Calculated properties

Measurements on BiSBr (Pnma) find a formation enthalpy of -168.2 kJ/mol (powder, 298 K, decomposition pressure measurements). LDA predicts that BiSBr (space group P3m1) (remark: doubtful: it includes the strain energy of another functional's geometry) has a formation energy from the elements of -0.70 eV per atom.
HSE06 predicts that CuSb2 (space group Pnnm) (remark: without LO-TO splitting) has a maximum zone-center phonon frequency (no LO-TO splitting) of 193 cm^-1.
PET-OMAD-S+D3(BJ) (machine-learned potential) predicts that In2AlP2As (space group I-4m2) has a mean atomic volume of 23.8 Å3/atom.
HSE06 gives aluminum arsenate (AlAsO4) (space group I-4) (remark: doubtful: two programs disagree under PBEsol) an average nearest-neighbor distance ⟨d_NN⟩ of 1.687 Å and a distance from oxygen to the closest atom in its first coordination shell of 1.675 Å.
r2SCAN gives CaMgSe2 (space group P4/mmm) (remark: without LO-TO splitting) a maximum zone-center phonon frequency (no LO-TO splitting) of 242 cm^-1.
vdW-DF-C09 gives ZrRh2Ga (space group I4/mmm) a density of states within about 0.2 eV of the Fermi energy of 0.285 states/eV per atom and a mean magnitude of the group velocity on the Fermi surface of 6.661 10⁵ m/s.
PBEsol gives Pb4MgSe2Te3 (space group R3m) a mean atomic volume of 29.8 Å3/atom.
r2SCAN predicts that WMoGeSi3 (space group Amm2) has a mean atomic volume of 13.8 Å3/atom.
LDA+SOC predicts that LaPd2Al (space group R-3m) has a density of states within about 0.2 eV of the Fermi energy of 0.574 states/eV per atom and a mean magnitude of the group velocity on the Fermi surface of 5.077 10⁵ m/s.
PBEsol predicts that LiIBr2 (space group C2/m) has a unit-cell edge length a of 7.196 Å, a lattice parameter b of 4.183 Å, a unit-cell parameter c of 8.466 Å, a crystal density of 4.022 g cm⁻³, an average nearest-neighbor distance ⟨d_NN⟩ of 2.717 Å and a mean separation ⟨d⟩ between lithium and its 6 closest neighbors of 2.746 Å.
r2SCAN predicts that La3Ge (space group Pm-3m) has a mean atomic volume of 29.2 Å3/atom.
HSE06 gives BaSr3Mg2P4 (space group Cm) (remark: doubtful: it includes the strain energy of another functional's geometry) a ΔE_mix vs. Cmc21 Ba2MgP2 and Cmc21 Sr2MgP2 of 16.83 meV atom⁻¹.
In the lab, unstrained Ta2O5 (phase not stated) shows a band gap of 3.85 eV (crystalline). DD-RSH-CAM+SOC gives tantalum pentoxide (Ta2O5) (space group Cmmm) ((100) biaxial strain, ε = +1.2%) a calculated electronic band gap of 4.70 eV.
When ScF3 (Pm-3m) is measured, the refractive index is 1.401 (at 589 nm, only one index listed). PBEsol predicts that scandium fluoride (ScF3) (space group Pm-3m) has a lowest zone-center optical phonon frequency (negative if imaginary) of 129.4 cm^-1, a direction-averaged optical dielectric constant of 2.243, a directionally averaged long-wavelength refractive index of 1.498 and a birefringence n_∥ − n_⊥ relative to the optic axis of 0.000.
rev-vdW-DF2 gives PtTe2 (space group P-3m1) (-2.4% biaxial strain in the (0001) plane, other dimensions held) a density of states within about 0.2 eV of the Fermi energy of 0.442 states/eV per atom, a mean magnitude of the group velocity on the Fermi surface of 5.523 10⁵ m/s, an elastic strain energy of 18.88 meV atom⁻¹ and a mean in-plane stress σ_∥ (positive = tensile) of -4.941 GPa.
AM05 gives BeMgCd2Te2Se2 (space group Cmm2) a formation energy from the elements of -0.58 eV per atom.